When monoclinic GaPV2O8 (C2/m) is calculated with DFT-PBEsol, the lowest Γ-point phonon frequency excluding acoustic modes (imaginary reported as negative) is 146.4 1/cm.

When Nb3Mo2Ru (P4/mmm) (on the lattice of V3Mo2Ru) is calculated with MS0, the theoretical band gap is 0.00 eV.

We ran PBEsol+DMFT on monoclinic LaFe2Si (C2/m) and found that its max. long-lived d moment (PM state) is 1.158 μB, its largest instantaneous d-shell magnetic moment is 2.021 μB and its effective mass enhancement is 2.817.

We ran DFT-r2SCAN on monoclinic Cd3HgZn2Te6 (Cm) (under biaxial strain of +3% in the (100) plane, other dimensions fixed) (remark: without LO-TO splitting) and found that its highest Γ-point phonon frequency is 160 1/cm.

When monoclinic ordered Hf0.2Ti0.8S2 (C2/m) (under biaxial strain of +1.6% in the (001) plane, other dimensions fixed) is calculated with rVV10, the theoretical band gap is 0.19 eV.

When tetragonal TiPtNiZn (I-4m2) is calculated with vdW-DF, the heat of formation is -0.65 eV atom⁻¹.

We ran DFT-HSE06 on trigonal LaScCN2O2 (P3m1) and found that its volume is 14.1 Å³/atom.

We ran DFT-HSE06 on cubic TaSn (P213) and found that its theoretical band gap is 0.00 eV.

We ran r²SCAN+D3(BJ) on CuSeO3 (P-1) (at 2 GPa) (remark: not the ground state) and found that its maximum first-shell bond length around oxygen is 1.977 Å and its volume change is -6.587 %.

When tetragonal PbSiP2 (I-42d) (lattice parameters set to CdSiP2 values) is calculated with DFT-r2SCAN, the near-Fermi-level density of states (DOS, window half-width ≈ 0.2 eV) is 0.231 states/eV per atom.

When tetragonal Mn2Co4In3Ga3 (I4/mmm) is calculated with DFT-PBEsol, the ρ_calc is 9.156 g/cm^3, the mean nearest-neighbour (NN) spacing is 2.585 Å, the length of lattice vector a is 4.080 Å, the c is 19.60 Å, the mean bond length at the Ga site for 8-fold coordination is 2.615 Å and the mean bond length at the In site for 8-fold coordination is 2.614 Å.

We ran MACE-MPA-0 (machine-learned potential) on CdZn3Se3Te (Cm) (-1.5% uniaxial strain along [001]) and found that its volume is 26.6 Å³/atom.

We ran r²SCAN+D3(BJ) on In4SSe5 (C2/m) (remark: doubtful: it includes the strain energy of another functional's geometry) and found that its heat of formation is -0.64 eV atom⁻¹.

We ran r²SCAN+SOC on rhombohedral ordered HgSe0.75Te0.25 (R3m) and found that its volume is 30.7 Å³/atom.

We ran HISS on orthorhombic W2IrRu (Cmmm) and found that its theoretical band gap is 0.00 eV.

When tetragonal Nb2Ni4Al3Ge3 (I4/mmm) is calculated with DFT-r2SCAN, the ρ_calc is 7.421 g/cm^3, the mean nearest-neighbour (NN) spacing is 2.545 Å, the length of lattice vector a is 4.035 Å, the c is 19.77 Å and the ⟨d⟩ from the Nb site to its 12 NNs is 2.860 Å.

We ran DD-RSH-CAM on tetragonal Rb2CdO2 (I4/mmm) and found that its theoretical minimum direct energy gap is 4.715 eV.

When trigonal Ga5AlP3N3 (P3m1) is calculated with DFT-PBEsol, the theoretical band gap is 0.00 eV.

We ran DFT-r2SCAN on In6AlAs6Sb (R3m) (at 4 GPa) and found that its length of lattice vector a is 4.230 Å, its c is 72.81 Å, its ρ_calc is 5.682 g/cm^3, its mean nearest-neighbour (NN) spacing is 2.569 Å, its shortest As–X distance (X in the first shell) is 2.411 Å and its maximum first-shell bond length around arsenic is 2.595 Å.

We ran DFT-PBEsol on rhombohedral MoAu4 (R-3m) and found that its volume is 16.6 Å³/atom.

When orthorhombic PdNiSi2 (Pmc21) is calculated with DFT-HSE06, the heat of formation is -0.58 eV atom⁻¹.

When fluorite-type lanthanum dihydride (under biaxial strain of +3% in the (110) plane) is calculated with DFT-r2SCAN, the near-Fermi-level density of states (DOS, window half-width ≈ 0.2 eV) is 0.319 states/eV per atom, the Fermi velocity averaged over the Fermi surface is 5.157 10⁵ m/s, the intraband plasma frequency ω_p (isotropic average) is 3.848 eV, the directionally averaged resistivity–mean free path product is 17.88 10⁻¹⁶ Ω m², the strain energy E_s is 11.45 meV per atom and the average of the two in-plane principal stresses (tension taken as positive) is 3.843 GPa. When LaH2 (Fm-3m) is measured, the plasma energy is 3.88 eV (film, ellipsometry).

When hexagonal perovskite Ba5Ta4O15 is calculated with DFT-PBEsol (remark: without LO-TO splitting), the highest Γ-point phonon frequency is 850 1/cm.

We ran DFT-PBEsol on triclinic MgZnGeSeS3 (P1) and found that its electron effective mass is 0.24 m₀.

When tetragonal TaAu2 (I4/mmm) (lattice parameters set to HfAu2 values) is calculated with DFT-PBEsol, the theoretical band gap is 0.00 eV.

When hexagonal CsZnP (P63/mmc) is calculated with DFT (LDA), the volume is 26.7 Å³/atom.

We ran AM05 on trigonal Hf2Ta3VC6 (P-3m1) and found that its theoretical band gap is 0.00 eV.

We ran MACE-MPA-0 (machine-learned potential) on D022 niobium trialuminide (under biaxial strain of -0.8% in the (110) plane) and found that its lowest Γ-point phonon frequency excluding acoustic modes (imaginary reported as negative) is 198.0 1/cm.

When Mo2Al3 (P4/m) is calculated with DFT-r2SCAN, the electron-phonon resistivity at 300 K is 39.8 micro-ohm cm.

We ran MACE-MPA-0 (machine-learned potential) on rhombohedral Hf2V3Cr (R-3m) (remark: doubtful: it relaxed to a cell whose proportions differ from the given one's by over 8%) and found that its elastic stiffness constant C44 is 50.30 GPa, its Poisson's ratio (Voigt–Reuss–Hill average) is 0.365, its polycrystalline longitudinal sound velocity is 4.750 km s⁻¹, its speed of sound (shear waves, polycrystal) is 2.188 km s⁻¹ and its Debye temperature derived from elastic moduli is 291.7 K.

When tetragonal Cu2ScAlS4 (I-42m) is calculated with DFT-PBEsol, the elastic stiffness constant C33 is 95.42 GPa, the elastic stiffness constant C44 is 20.41 GPa and the Poisson's ratio (Voigt–Reuss–Hill average) is 0.408.

We ran DFT-HSE06 on TiPtZn (P-3m1) (remark: doubtful: it includes the strain energy of another functional's geometry) and found that its heat of formation is -0.82 eV atom⁻¹.